Simulation summary

Within GGA-PBEsol, Cs2HfF6 (Fm-3m) is found to have a conduction-band effective mass of 0.49 mₑ.

Within PET-OMAD-S+D3(BJ) (machine-learned potential), AlSCl (P3m1) (remark: without LO-TO splitting) is found to have a highest phonon wavenumber at q = 0 (without LO–TO splitting) of 572 cm⁻¹.

CdPbAsSb (Cc) was studied in r2SCAN meta-GGA, where its near-Fermi-level density of states (DOS, window half-width ≈ 0.2 eV) equals 0.057 states/eV per atom.

F (P63/m) (at 1 GPa) was studied in rSCAN, where its calculated energy band gap equals 4.0 eV.

Within DFT-LDA, Au2Cr (Fmmm) is found to have a near-Fermi-level density of states (DOS, window half-width ≈ 0.4 eV) of 0.616 states/eV per atom and a largest local spin magnetic moment μ_spin of 2.967 μB.

Ge2BiInTe5 (Cm) was studied in r2SCAN meta-GGA, where its volume per atom equals 33 A^3/atom.

Within HSE06 hybrid DFT, SnSi7 (Amm2) is found to have a calculated energy band gap of 0.7 eV.

TaAlBa2O6 (Fm-3m) was studied in r2SCAN+D3(BJ), where its volume per atom equals 13 A^3/atom.

Within r2SCAN meta-GGA, Ta2Zr (C2/m) is found to have a near-Fermi-level density of states (DOS, window half-width ≈ 0.4 eV) of 1.252 states/eV per atom and a maximum zone-centre vibrational frequency of the computational cell of 175.8 cm⁻¹.

Cu3Li (Pm-3m) (+2.4% [110]/[001] shear strain) was studied in r2SCAN meta-GGA (remark: doubtful), where its average vF equals 7.669 10⁵ m/s.

NbAgRb2O4 (I-42m) was studied in HSE06 hybrid DFT (remark: without LO-TO splitting), where its highest phonon wavenumber at q = 0 (without LO–TO splitting) equals 824 cm⁻¹.

corundum-type Ga2O3 was studied in GGA-PBEsol, where its bulk modulus K equals 219 GPa. When Ga2O3 (R-3c) is measured, the bulk modulus is 220 GPa (powder, synchrotron X-ray diffraction in a diamond-anvil cell).

Within DFT-LDA, Zr3ON (R32) is found to have a near-Fermi-level density of states (DOS, window half-width ≈ 0.2 eV) of 0.447 states/eV per atom.

Within HSE06 hybrid DFT, In2K (Imma) is found to have a volume per atom of 32 A^3/atom.

MnN (P-62m) was studied in TPSS (remark: doubtful: it includes the strain energy of another functional's geometry), where its formation energy equals -0.1 eV/atom.

Ni3LaSi (P4mm) was studied in MACE-MPA-0 (machine-learned potential), where its bulk modulus K equals 102 GPa.

Within EAM (force field), Ag2Au3 (C2/m) (-1.2% (001) biaxial strain) is found to have an E_strain of 1.933 meV/atom and an average in-plane stress (tensile positive) of -1.582 GPa.

GaZn2Cu (P4/mmm) was studied in PET-MAD-S 1.6 (machine-learned potential), where its lowest zone-center optical phonon frequency (negative if imaginary) equals 102.8 cm⁻¹.

AuFe4Zr (F-43m) (-1.5% (001) biaxial strain) was studied in MACE-MPA-0 (machine-learned potential) (remark: without LO-TO splitting), where its highest phonon wavenumber at q = 0 (without LO–TO splitting) equals 228 cm⁻¹.

AuNaS2 (P4/mbm) was studied in r2SCAN meta-GGA, where its formation energy equals -0.6 eV/atom.

Within GGA-PBEsol, ZrGeO4 (Pmn21) is found to have an εs of 23.

Within r2SCAN-L, In3ZnAsTe4 (P1) is found to have a calculated direct band gap of 1.007 eV.

LiLu2RuO6 (P21/c) was studied in SOGGA, where its net magnetic moment μ equals 0.3 μB per atom.

Pd3Se2 (R32) (at 7.5 GPa) was studied in rSCAN, where its near-Fermi-level density of states (DOS, window half-width ≈ 0.2 eV) equals 0.339 states/eV per atom.

MgGeO3 (P21/m) was studied in SevenNet-0+D3(BJ) (machine-learned potential), where its formation energy equals -2.2 eV/atom. Experimentally, MgGeO3 (phase not stated) has a formation enthalpy of -1208.3 kJ/mol (298 K).

Within r2SCAN meta-GGA, NiPt2Nb (I-4m2) is found to have a near-Fermi-level density of states (DOS, window half-width ≈ 0.2 eV) of 0.487 states/eV per atom, an average vF of 4.346 10⁵ m/s, a Drude plasma energy ħω_p averaged over directions of 4.426 eV, an unscreened plasma energy in the basal plane of 4.508 eV, a ħω_p,c of 4.258 eV and an orientation-averaged ρλ product of 13.04 10⁻¹⁶ Ω m².

Ca2Cu3Sn (R-3m) was studied in HISS+SOC, where its calculated energy band gap equals 0.0 eV.

Tl2GaZr (I4/mmm) was studied in GGA-PBEsol, where its lowest zone-center optical phonon frequency (negative if imaginary) equals 48.18 cm⁻¹.

Ir2La (Fd-3m) was studied in r2SCAN meta-GGA, where its lowest zone-center optical phonon frequency (negative if imaginary) equals 58.61 cm⁻¹.

Sc4PS4 (I4/m) was studied in SevenNet-0 (machine-learned potential), where its VRH shear modulus G equals 36.82 GPa, its Young's modulus (Voigt–Reuss–Hill average) equals 94.47 GPa, its second-order elastic constant C11 equals 127.5 GPa, its second-order elastic constant C12 equals 37.94 GPa, its second-order elastic constant C13 equals 43.43 GPa and its second-order elastic constant C33 equals 151.5 GPa.

Mg3BN3 (P4/mmm) was studied in PBE0, where its calculated energy band gap equals 2.0 eV.

Within HSE06 hybrid DFT, AlAg2 (C2/c) is found to have a calculated energy band gap of 0.0 eV.